Calculations on a sheet of HfPtS2Te2 with rev-vdW-DF2 (remark: doubtful) yield an electron work function of 4.69 eV. Calculations on a (10-10)-oriented surface of CdI2-type PdTe₂ (7.0 Å thick film) with LDA yield an electron work function of 5.10 eV. Calculations on a (100)-oriented surface of D022 TiAl₃ (5.7 Å thick film) with LDA yield an electron work function of 4.22 eV. Calculations on a (110)-oriented surface of Heusler Co₂NiGe (Fm-3m, No. 225) (7.9 Å thick film) with PBEsol yield an electron work function of 4.94 eV. Calculations on a (11-20)-oriented surface of Zr₂CN (R-3m, No. 166) (4.9 Å thick film) with PBE yield an electron work function of 3.31 eV. Calculations on a (110)-oriented surface of TiNbC₂ (P4/mmm, No. 123) (11.0 Å thick film) with PBE yield an electron work function of 3.83 eV. With r2SCAN+SOC, we obtain for a (11-20)-oriented surface of Ta₂C (R-3m, No. 166) (7.7 Å thick film) an electron work function of 3.85 eV. Calculations on a two-dimensional structure of YCI (C2/m, No. 12) (2 layers thick) with PBE+D3(BJ) yield an electron work function of 4.36 eV. Calculations on the (100) surface of TiCuAl4 (P4/nmm) (6.1 Å film) with PBE yield an electron work function of 4.28 eV. Calculations on a (001) surface slab of LaSe (around 9 angstroms thick, outermost lanthanum swapped out for manganese) with PBE yield an electron work function of 4.42 eV. Calculations on the (11-20) surface of NiZnGaBi (P3m1) (6.1 Å film) with LDA yield an electron work function of 4.72 eV. Calculations on a (001)-oriented surface of W₃GeSi₅ (C2, No. 5) (19.9 Å thick film) with LAK yield an electron work function of 4.18 eV. Calculations on a two-dimensional structure of HfSeTe with WC (remark: doubtful) yield an electron work function of 4.82 eV. With LDA, we obtain for a two-dimensional structure of VSe₂ (P-3m1, No. 164) (1L) an electron work function of 5.27 eV. Measurements on VSe2 (P-3m1) find a work function of 5 eV (film, 1 layer, 300 K, synchrotron photoemission). With AM05, we obtain for a (010)-oriented surface of TiVO₄ (Cmmm, No. 65) (9.8 Å thick film) an electron work function of 5.05 eV. With PBE+D3(BJ), we obtain for a sheet of NbMoSe4 (Cm) (2 layers) an electron work function of 5.52 eV.